Computed values

crystal & symmetry & system & functional & remark & result & expt. \\
\hline
rhombohedral GaTlZnO4 & R3m & at 4.5 GPa & GGA-PBEsol & - & change in cell volume -2.649 % & - \\
cubic V8NiCo3 & Pm-3m & - & GGA-PBEsol & - & volume 13.8 Å^3/atom & - \\
monoclinic AlCu2ScO4 & C2/m & +1% biaxial strain in the (001) plane & GGA-PBEsol & - & unit-cell parameter a 11.53 angstrom; cell length b 3.056 angstrom; lattice parameter c 5.263 angstrom; crystallographic density D_x 4.781 g/cm3; average nearest-neighbor distance 1.883 angstrom; shortest Al nearest-neighbour distance 1.904 angstrom & - \\
orthorhombic TaHfSi & Pnma & - & PET-OMat-S (machine-learned potential) & without LO-TO splitting & highest-frequency Γ mode without LO–TO splitting 390 cm⁻¹ & - \\
tetragonal AlGa2As3 & I-4m2 & - & HSE06@PBE & - & calculated E_g (direct) 1.321 eV & - \\
rhombohedral Zn2STe & R3m & - & GGA-PBEsol & - & VRH shear modulus G 27.20 GPa; Young's modulus E in the Hill approximation 70.84 GPa; C11 101.0 GPa; C12 39.27 GPa; C13 35.61 GPa & - \\
SrTiO3 & R3m & - & GW (G0W0 from PBE) & - & calculated band-gap energy 3.72 eV & SrTiO3 (perovskite): band gap = 3.2 eV (n-type anode, band-gap light photon energy) \\
tetragonal NbP & I41md & +0.8% uniaxial strain along [110] & r²SCAN & - & volume 16.0 Å^3/atom & - \\
monoclinic HfO2 & P21/c & +1.2% biaxial strain in the (001) plane & HSE06@PBE & - & calculated band-gap energy 5.87 eV & unstrained HfO2 (monoclinic, P21/c): band gap = 5.8 eV \\
rhombohedral NbTa2HfC4 & R3m & - & r²SCAN & - & formation energy -0.85 eV/atom & - \\
tetragonal WHfC2 & P4/mmm & - & GGA-PBE & - & volume 11.3 Å^3/atom & - \\
monoclinic SnSiO4 & Cc & - & MACE-MPA-0 (machine-learned potential) & - & volume 22.0 Å^3/atom & - \\
GeS & - & sheet & r²SCAN & without LO-TO splitting & highest-frequency Γ mode without LO–TO splitting 363 cm⁻¹ & - \\
NiAs-type MoN & P63/mmc & +0.5% biaxial strain in the (0001) plane & r²SCAN & - & calculated band-gap energy 0.00 eV & unstrained MoN (P63mc): band gap = 0 eV (a metal, no gap) \\
monoclinic Al2PAs & Cm & -1.6% biaxial strain in the (001) plane & GGA-PBE & - & longest P bond length in the first coordination shell 2.402 angstrom; out-of-plane strain normal to (001) 0.837 % & - \\
orthorhombic InSe & Pnnm & on the lattice of InS & HSE06@PBE & - & calculated E_g (direct) 1.890 eV & unstrained InSe (layered): smallest direct gap = 1.42 eV (optical) \\